cubic antiperovskite OSnSr<sub>3</sub> by rSCAN (remark: doubtful: it includes the strain energy of another functional's geometry) -> E<sub>f</sub> -1.70 eV atom⁻¹
In3Ga3N4As2 (Cm) by DFT-PBEsol -> cell parameter a 13.45 Å, length of lattice vector b 3.538 Å, c lattice constant 8.765 Å, ρ<sub>calc</sub> 6.279 g/cm^3, mean nearest-neighbour (NN) spacing 2.099 Å, β (conventional cell) 105.6 degrees
Al<sub>6</sub>GaN<sub>8</sub>Sc (C2/m), +1.5% (100) biaxial strain by PET-OMat-S (machine-learned potential) -> atomic volume 9.2 Å³ per atom
CdHgTe<sub>2</sub> (P-4m2) by MACE-MPA-0 (machine-learned potential) -> atomic volume 36.9 Å³ per atom
Br<sub>10</sub>CoY<sub>6</sub> (P-1), -3% [100] uniaxial strain, lateral dimensions fixed by DFT-PBEsol -> net spin moment 0.06 μ_B/atom
Cr<sub>9</sub>Si<sub>4</sub>Y (I4/mcm) by DFT-PBE -> atomic volume 13.4 Å³ per atom
wurtzite CdS by DFT-PBE -> G<sub>Hill</sub> 17.46 GPa, isotropic Young's modulus in the Voigt–Reuss–Hill (VRH) scheme 47.29 GPa, elastic stiffness c11 78.99 GPa, elastic stiffness c12 45.26 GPa, elastic stiffness c13 37.95 GPa [measured: shear modulus 15 GPa (hexagonal, 293 K, polycrystal average from single-crystal data), Young's modulus 45 GPa, C11 86.5 GPa, C12 54.6 GPa (hexagonal, single crystal, 298 K), C13 51 GPa]
TaRhTe4, sheet by DFT-PBE -> E<sub>vac</sub> − E<sub>F</sub> 4.49 eV
SiSn (F-43m) by DFT-r2SCAN -> bulk elastic modulus 64 GPa
GeSe<sub>8</sub>SiSn<sub>2</sub> (Imm2) by MACE-MPA-0 (machine-learned potential) -> atomic volume 25.9 Å³ per atom
Mg<sub>2</sub>SSe (P4/mmm), uniaxial [110] strain of -1.5% by GW (G0W0 from PBE) -> calculated direct band gap 3.619 eV
Ge2SiN4 (Cc), -2.4% biaxial strain in the (001) plane by DFT-PBEsol -> E(ε) − E(0) 18.37 meV atom⁻¹, mean in-plane stress σ<sub>∥</sub> (positive = tensile) -11.59 GPa